Al2CO in P-4m2 was studied in MACE-MPA-0 (machine-learned potential), where its formation energy from the elements equals -1.34 eV atom⁻¹.
Within HSE06, TiIr<sub>3</sub> intermetallic in P6<sub>3</sub>/mmc (remark: doubtful: it includes the strain energy of another functional's geometry) is found to have a formation energy from the elements of -0.80 eV atom⁻¹.
Ca<sub>3</sub>MgTe<sub>4</sub> (calcium magnesium telluride) in P-43m was studied in GW (G₀W₀@r2SCAN), where its calculated energy gap equals 4.20 eV.
HfNb<sub>2</sub>O<sub>7</sub> (hafnium niobium oxide) in Pa-3 was studied in r2SCAN, where its total (electronic + ionic) dielectric constant equals 10.4.
ScZn<sub>2</sub> intermetallic in P6/mmm was studied in LDA (remark: doubtful: it includes the strain energy of another functional's geometry), where its formation energy from the elements equals -0.38 eV atom⁻¹.
Within r2SCAN+rVV10, GaBiIn2S6 in Cm (remark: doubtful: it includes the strain energy of another functional's geometry) is found to have a formation energy from the elements of -0.65 eV atom⁻¹.
Within MACE-MPA-0 (machine-learned potential), MgCN<sub>2</sub> in R-3m (+2% biaxial strain in the (0001) plane) is found to have a strain energy of 6.078 meV/atom and a mean biaxial stress (tension positive) of 4.035 GPa.
Within r2SCAN, CaZn7O8 in P3m1 (+2.25% biaxial strain in the (10-10) plane, other dimensions held) (remark: without LO-TO splitting) is found to have an ω<sub>max</sub>(Γ) of 529 cm⁻¹.
MoW<sub>2</sub>GeC<sub>4</sub> in P3m1 (+1% biaxial strain in the (11-20) plane) was studied in PET-OMat-S (machine-learned potential), where its softest optical mode frequency at q = 0 (negative if unstable) equals 49.64 cm⁻¹.
Within HSE06, Mg<sub>3</sub>V<sub>2</sub>O<sub>8</sub> (magnesium vanadium oxide) in Cmce is found to have a calculated direct band gap of 4.975 eV. Experimentally, it has an optical gap of 3.85 eV (fundamental absorption boundary, optical absorption).
Within rVV10, V<sub>2</sub>Te (vanadium telluride) in P4/nmm is found to have a density of electronic states g(E) within roughly 0.2 eV on either side of the Fermi level of 0.910 states/eV per atom.
Within PBEsol, NiAl<sub>4</sub> intermetallic in R-3m (on the lattice of AgAl4) is found to have a softest optical mode frequency at q = 0 (negative if unstable) of 70.17 cm⁻¹.
CoPtNi in Imm2 was studied in HSE06, where its softest optical mode frequency at q = 0 (negative if unstable) equals 120.2 cm⁻¹.
Within LDA, ordered GeS<sub>0.4</sub>Te<sub>0.6</sub> in Cm is found to have a softest optical mode frequency at q = 0 (negative if unstable) of 46.50 cm⁻¹.
wurtzite ZnSe in P6<sub>3</sub>mc was studied in EV93, where its average ε<sub>∞</sub> equals 6.227 and its long-wavelength index of refraction (isotropic average) equals 2.495. Experimentally, ZnSe (F-43m) has an electronic permittivity of 5.9 and a refractive index of 2.42 (at 7000 nm).
Within HSE06+D3, SrOBr in C2/m (at 3 GPa) is found to have a calculated energy gap of 4.72 eV.
Within mBJ, MnGa2O4 in I-4 is found to have a max. atomic spin moment m<sub>s</sub> of 4.504 Bohr magnetons. In experiments on MnGa2O4 (cubic, Fd-3m), the ordered moment is 3.6 μB (for Mn, 4.2 K).
CrCdInF<sub>6</sub> (chromium cadmium indium fluoride) in P312 was studied in CAM-B3LYP, where its max. atomic spin moment m<sub>s</sub> equals 2.840 Bohr magnetons.
Within r2SCAN, HfFeNiSi<sub>2</sub> (hafnium iron nickel silicide) in I-4m2 is found to have a formation energy from the elements of -0.60 eV atom⁻¹.
Within HSE06, Ga<sub>2</sub>In<sub>3</sub>P<sub>3</sub>As<sub>2</sub> in Imm2 is found to have a lattice constant a of 4.099 Å, a b-axis length of 4.099 Å, a unit-cell parameter c of 29.21 Å, a ρ<sub>calc</sub> of 4.918 g/cm^3, a mean nearest-neighbor separation of 2.485 Å and a shortest In nearest-neighbour distance of 2.541 Å.
NiWO4 in P2/c (+1.5% biaxial strain in the (010) plane) was studied in B1WC (remark: not the ground state), where its max. atomic spin moment m<sub>s</sub> equals 1.694 Bohr magnetons. As measured, NiWO4 (P2/c) has an ordered moment of 2.25 μB (for Ni, by neutron diffraction, on a single crystal).
YPd<sub>2</sub>AgGa<sub>2</sub> intermetallic in P-3m1 was studied in PET-OMat-S (machine-learned potential), where its C44 equals 30.66 GPa, its Hill-averaged Poisson ratio equals 0.358, its polycrystalline longitudinal elastic wave velocity v<sub>l</sub> equals 4.060 km/s, its S-wave velocity of the polycrystalline material equals 1.909 km/s and its θ<sub>D</sub> from the mean sound velocity equals 243.0 K.
Ti<sub>3</sub>NbCu<sub>2</sub> intermetallic in P4/mmm (on the lattice of Ti3NbPd2) was studied in PBEsol, where its magnetic moment per atom equals 0.17 μB per atom.
Within MVS, BaMn<sub>2</sub>P<sub>2</sub> (barium manganese phosphide) in P-3m1 is found to have a calculated energy gap of 0.00 eV.